DFT results

1. In3GaP4 in Pmmm: r²SCAN computed energy gap 0.00 eV [experiment: In0.75Ga0.25P (P63mc): band gap = 1.6 eV (nanostructure, 10 K, photoluminescence assigned to band-to-band emission)]
2. InBPAs in P3m1, -0.8% biaxial strain in the (10-10) plane: PET-OMAD-S (machine-learned potential) atomic volume 18.9 Å3/atom
3. MoReS2Se2 in P3m1, #156: GGA-PBEsol density of states within about 0.2 eV of the Fermi energy 0.469 states/eV per atom
4. BaCl2 in P-62m, #189, under uniaxial strain of -1.5% in the [11-20] direction, other dimensions fixed: SevenNet-l3i5+D3(BJ) (machine-learned potential) lowest q = 0 optical phonon frequency ν_opt (minus sign if imaginary) 39.78 cm-1
5. RuNiAl2 in P4/mmm, -0.5% uniaxial strain along [100]: GGA-PBEsol lowest q = 0 optical phonon frequency ν_opt (minus sign if imaginary) 167.6 cm-1
6. CsPbBr2I in Amm2, #38: GGA-PBE (remark: doubtful: it includes the strain energy of another functional's geometry) formation energy from the elements -1.34 eV atom⁻¹
7. SrRuO2S in P4/mmm, #123: GGA-PBE cell length a 3.970 angstrom, unit cell dimension c 4.959 angstrom, density ρ 5.368 g/cm^3, avg. NN distance rNN 2.249 angstrom
8. RuMoS5 in I4mm, #107: GGA-PBE density of states within about 0.2 eV of the Fermi energy 1.010 states/eV per atom
9. ScBN2 in Pmn2_1, #31: DFT-LDA atomic volume 8.4 Å3/atom
10. delta1-MoN, -1% [1-100] uniaxial strain: r²SCAN (remark: without LO-TO splitting) highest optical phonon frequency at Γ 503 cm-1
11. cubic KTaO3, biaxially strained by +1.6% in the (001) plane: GGA-PBE computed min. direct gap 2.759 eV [experiment: unstrained KTaO3 (Pm-3m): smallest direct gap = 4.35 eV (single crystal, spectroscopic ellipsometry)]
12. ordered In0.5Ga0.5P0.5Sb0.25As0.25 in P1, #1: PET-MAD-S 1.6 (machine-learned potential) formation energy from the elements -0.33 eV atom⁻¹
13. HfSSe in P3m1, #156: r²SCAN electron effective mass 0.57 m0
14. L10 CoPd, non-spin-polarized: GGA-PBEsol density of states within about 0.4 eV of the Fermi energy 2.466 states/eV per atom
15. Cs2PdBr4 in P4/mmm: GGA-PBE atomic volume 45.8 Å3/atom
16. NbH in I4/mmm, #139, biaxially strained by -0.75% in the (001) plane: GGA-PBEsol (remark: without LO-TO splitting) highest optical phonon frequency at Γ 1583 cm-1
17. α-Zn3P2 in P4_2/nmc, #137, under uniaxial strain of +1.6% in the [100] direction, other dimensions fixed: GGA-PBE avg. NN distance rNN 2.374 angstrom, shortest center-to-vertex distance in the Zn coordination polyhedron 2.337 angstrom, distance from Zn to its farthest first-shell neighbor 2.638 angstrom
18. hexagonal Ni3N, biaxially strained by +2% in the (0001) plane: PBE+rVV10L atomic volume 10.0 Å3/atom
19. ordered CaHf0.5Zr0.5O3 in P4/mmm, #123: HSE06@PBE computed energy gap 5.30 eV
20. rutile VO2, biaxially strained by -2.4% in the (110) plane: GGA-PBEsol cell length a 4.505 angstrom, unit cell dimension c 2.738 angstrom, density ρ 4.959 g/cm^3, avg. NN distance rNN 1.875 angstrom, shortest center-to-vertex distance in the O coordination polyhedron 1.860 angstrom, distance from O to its farthest first-shell neighbor 1.921 angstrom [experiment: unstrained VO2 (C4 (rutile type), P42/mnm): density = 4.65 g/cm³; unstrained VO2 (rutile, P42/mnm): a = 4.54 Å (X-ray diffraction)]
21. wurtzite AlN: GW (G0W0@PBE) computed energy gap 5.98 eV [experiment: band gap = 6.2 eV (wurtzite, 300 K, direct)]
22. Nb5N6 in P6_3/mcm, #193, biaxially strained by -1.5% in the (0001) plane: r²SCAN density of states within about 0.4 eV of the Fermi energy 0.308 states/eV per atom, total energy per atom referenced to zero strain 10.02 meV atom⁻¹, average of the two in-plane principal stresses (tension taken as positive) -9.564 GPa
23. ordered Si0.5Ge0.5 in Pmma, #51, biaxially strained by -1.2% in the (100) plane: Tersoff (force field) total energy per atom referenced to zero strain 3.643 meV atom⁻¹, average of the two in-plane principal stresses (tension taken as positive) -2.329 GPa
24. δ-WN: GGA-PBEsol atomic volume 10.1 Å3/atom [experiment: volume = 10.23 Å³/atom (diffraction)]
25. Pb2InNbO6 in P4/mmm, #123, in the unit cell of Pb2InVO6: GGA-PBEsol computed energy gap 0.40 eV
26. ordered Mg0.5Hg0.25Zn0.25O in P4mm, #99, +1.2% [110]/[001] shear strain: GGA-PBE (remark: doubtful) density of states within about 0.2 eV of the Fermi energy 0.034 states/eV per atom
27. Rb4PCl in P-6m2: PET-MAD-S 1.6 (machine-learned potential) atomic volume 36.0 Å3/atom
28. rhombohedral BaTiO3, (0001) biaxial strain, ε∥ = +3%, ε⊥ = 0: GGA-PBEsol avg. NN distance rNN 2.051 angstrom, shortest center-to-vertex distance in the Ba coordination polyhedron 2.785 angstrom, distance from Ba to its farthest first-shell neighbor 2.949 angstrom
29. CdSnO2 in P4mm: vdW-DF2 (remark: doubtful) harmonic mean of the directional hole effective masses 1.266 m0
30. GeBi2Se2Te2, sheet: rev-vdW-DF2 EA 5.10 eV
31. ordered MnSe0.5Te0.5 in P4/mmm, #123: GGA-PBE (remark: not the ground state) computed energy gap 0.00 eV [experiment: MnSe0.5Te0.5 (alloy, P63mc): band gap = 2.7 eV (film, UV-visible optical transmission)]
32. Hf3Cr2N5 in R-3m, #166: GGA-PBEsol atomic volume 10.1 Å3/atom